scheelite CaO4W
functional: DD-r2SCANH+SOC
calculated VBM–CBM gap: 7.0 eV

orthorhombic NbSbV2 (space group Ama2), on the lattice of Ti2NbSb
functional: optB88-vdW
calculated VBM–CBM gap: 0.0 eV

Ga2AlPSb2 (space group P3m1), +1% biaxial strain in the (10-10) plane
functional: HSE06 hybrid DFT
calculated VBM–CBM gap: 0.0 eV

orthorhombic CoMo2Rh (space group Pmmm), +1.2% uniaxial strain along [001]
functional: HSE06 hybrid DFT
calculated VBM–CBM gap: 0.0 eV

Sc3Sb2Te (space group P-3m1)
functional: r2SCAN+SOC
calculated VBM–CBM gap: 0.0 eV

Ta2V3Ni (space group R-3m)
functional: WC
calculated VBM–CBM gap: 0.0 eV

trigonal BeCd2Te3 (space group P3m1)
functional: HISS+SOC
calculated VBM–CBM gap: 2.0 eV

orthorhombic PtZr (space group Pmma), on the lattice of TiPt
functional: HSE06 hybrid DFT
calculated VBM–CBM gap: 0.0 eV
experiment: unstrained PtZr (Cmcm): band gap = 0 eV (a metal, no gap)

triclinic Br5CdClKSb (space group P1)
functional: HSE06 hybrid DFT
calculated VBM–CBM gap: 3.8 eV

monoclinic BiK2S2Se2Y (space group P2/m)
functional: r2SCAN meta-GGA
calculated VBM–CBM gap: 2.4 eV

tetragonal AlBaOSr2 (space group P4/mmm)
functional: DFT (PBEsol)
calculated VBM–CBM gap: 0.0 eV

rhombohedral Ir2Nb3V3 (space group R32)
functional: HSE06 hybrid DFT
calculated VBM–CBM gap: 0.0 eV

K2NiF4-type Ba2O4Zr, -4.5% biaxial strain in the (001) plane, other dimensions held
functional: HSE06 hybrid DFT
calculated VBM–CBM gap: 4.8 eV

trigonal Al2MgSrZn2 (space group P-3m1)
functional: HSE06 hybrid DFT
calculated VBM–CBM gap: 0.0 eV

cubic Li3PS4 (space group P-43m)
functional: HSE06 hybrid DFT
calculated VBM–CBM gap: 4.3 eV

EuGe2-type BaSi2, +2.4% uniaxial strain along [0001], other dimensions held
functional: WC
calculated VBM–CBM gap: 0.0 eV
experiment: unstrained BaSi2 (orthorhombic, BaSi2 type, Pnma): band gap = 1.3 eV (300 K, indirect; one of two listed values)

monoclinic ordered In0.2Ga0.4Al0.4N (space group Cm)
functional: HSE06 hybrid DFT
calculated VBM–CBM gap: 2.8 eV

triclinic BaHfK2SSe3 (space group P1)
functional: DD-RSH-CAM
calculated VBM–CBM gap: 4.6 eV

In3Ga5P2As6 (space group R3m), +3.6% shear strain between [1-100] and [0001]
functional: r2SCAN meta-GGA
calculated VBM–CBM gap: 0.3 eV

Hf2VNbN4 (space group P3m1), on the lattice of Hf2TaNbN4
functional: HSE06 hybrid DFT
calculated VBM–CBM gap: 0.0 eV

MgZn2O3 (space group P-3m1)
functional: GLLB-SC
calculated VBM–CBM gap: 3.8 eV
experiment: MgZn2O3 (alloy, P63mc): band gap = 3.99 eV (film, optical transmission)

trigonal Pb2SSe2Sn (space group P-3m1)
functional: TPSSh
calculated VBM–CBM gap: 0.4 eV

rhombohedral CrF6Rb (space group R-3), -3.6% biaxial strain in the (0001) plane
functional: HSEsol
calculated VBM–CBM gap: 2.8 eV

Nb2Au3 (space group Fmmm)
functional: r2SCAN meta-GGA
calculated VBM–CBM gap: 0.0 eV